Computed values

Within GGA-PBE, Te₄Ti₃ (C2/m) (-1% (001) biaxial strain) is found to have a cell volume per atom of 24 Å^3/atom. Within DFT-LDA, BiSbO4 (Cmmm) (-1.6% biaxial strain in the (001) plane) is found to have a cell volume per atom of 14 Å^3/atom. In experiments on unstrained BiSbO4 (C2/c), the volume is 12.86 Å³/atom (293 K, diffraction). Within r²SCAN, C₃Si₂ (R3m) (at a pressure of 6 GPa) is found to have a cell volume per atom of 9 Å^3/atom. Within GGA-PBEsol, As (Pm-3m) is found to have a cell volume per atom of 20 Å^3/atom. Experimentally, As (R-3m) has a volume of 21.30 Å³/atom (4 K, diffraction). Within PET-OMat-S (machine-learned potential), Zr3CN (R3c) (+2% biaxial strain in the (0001) plane) is found to have a cell volume per atom of 15 Å^3/atom. Within SevenNet-0 (machine-learned potential), niobium dioxide fluoride (Amm2) is found to have a cell volume per atom of 16 Å^3/atom. Within rev-vdW-DF2, Mn2P2S3Se3 (R3) (+1% biaxial strain in the (0001) plane) is found to have a cell volume per atom of 22 Å^3/atom. Within PET-OMat-S+D3(BJ) (machine-learned potential), Al₃O₆V (R3) (+2% (0001) biaxial strain) is found to have a cell volume per atom of 9 Å^3/atom. Within r2SCAN+D3(BJ), Br₅Na₂Rb₃ (I4/mmm) (+1.5% (001) biaxial strain) is found to have a cell volume per atom of 36 Å^3/atom. Within PW91, Al₂AsInN₄ (P-42m) is found to have a cell volume per atom of 13 Å^3/atom. NiPtSi₂ (Pmn2₁) (+3% (010) biaxial strain) was studied in GGA-PBEsol, where its cell volume per atom equals 14 Å^3/atom. δ′-niobium mononitride (P6₃/mmc) (NiAs-type input structure) was studied in r²SCAN, where its cell volume per atom equals 11 Å^3/atom. In the lab, it shows a volume of 10.55 Å³/atom (diffraction).